DFT results

At the BLYP level, Y3PtZn2 (P4/mmm) shows a cell volume per atom of 22.9 Å³/atom.
According to r2SCAN, Rb₂Na₄Ag₂S₃O (Pm) has a cell volume per atom of 26.4 Å³/atom.
According to HSE03+SOC, Ta₂VN₃ (P6̄2c) has a cell volume per atom of 10.6 Å³/atom.
According to HSE06, TiCu3Zn4 (P4/mmm) has a cell volume per atom of 13.7 Å³/atom.
At the EAM (force field) level, NiAl₂ (P3̄m1) (remark: doubtful: it relaxed to a cell whose proportions differ from the given one's by over 8%) shows a cell volume per atom of 14.8 Å³/atom.
According to PBEsol, Pb2Cd2S3Te (Pm) (+4.5% uniaxial strain along [010]) has a cell volume per atom of 29.7 Å³/atom.
According to r2SCAN, Tl2HfBr2I4 (C2/m) has a cell volume per atom of 38.6 Å³/atom.
According to PBEsol, MgGeN₂ (R3m) has a cell volume per atom of 12.0 Å³/atom.
According to rev-vdW-DF2, 2H-MoTe₂ (P6₃/mmc) (under uniaxial strain of +2% in the [112̄0] direction) has a cell volume per atom of 25.9 Å³/atom. Experimentally, unstrained MoTe2 (P63/mmc) has a volume of 24.96 Å³/atom (diffraction).
According to PET-OMat-S (machine-learned potential), ordered In₀.₂Ga₀.₈P (R3m) has a cell volume per atom of 22.0 Å³/atom.
According to HSE06+D3(BJ), ordered Zr₀.₅Ti₀.₅Se₂ (P2/m) has a cell volume per atom of 22.0 Å³/atom. Measurements on Zr0.5Ti0.5Se2 (P2/m) find a volume of 23.13 Å³/atom (diffraction).
At the PBEsol level, InZrCu4 (F-43m) shows a cell volume per atom of 14.3 Å³/atom.
According to r2SCAN+SOC, Mo₂TaVC₂ (Cm) has a cell volume per atom of 12.5 Å³/atom.
At the r2SCAN-L level, TiHfNiAu (P4mm) shows a cell volume per atom of 16.5 Å³/atom.
According to HSE06, Pt₃Au₆ZnHg₂ (Cmm2) (ε_biax = -2% in the (100) plane) has a cell volume per atom of 17.0 Å³/atom.
According to r2SCAN, ordered AlP₀.₂₅As₀.₇₅ (C2/m) has a cell volume per atom of 17.6 Å³/atom.
At the PET-OMat-S (machine-learned potential) level, Rb₄PI (R3̄m) shows a cell volume per atom of 52.3 Å³/atom.
According to GFN1-xTB (tight binding), GaAl₂As₃ (Imm2) has a cell volume per atom of 22.4 Å³/atom.
At the TPSS level, AlB4N5 (I-4m2) (-1.5% biaxial strain in the (001) plane) shows a cell volume per atom of 6.6 Å³/atom.
According to GAM, Na₂TlNbO₄ (I4̄2m) has a cell volume per atom of 17.8 Å³/atom.
At the HISS level, Nb₄Ir (I4/m) shows a cell volume per atom of 16.9 Å³/atom.
According to rMS-RPBEl, zinc blende GaN has a cell volume per atom of 11.5 Å³/atom. When GaN (P63mc) is measured, the volume is 11.52 Å³/atom (diffraction).
At the r2SCAN level, Y₅AlSb₆ (R3) shows a cell volume per atom of 35.7 Å³/atom.
At the PET-OMAD-S (machine-learned potential) level, GaAl₂Sb₃ (C222) shows a cell volume per atom of 28.9 Å³/atom.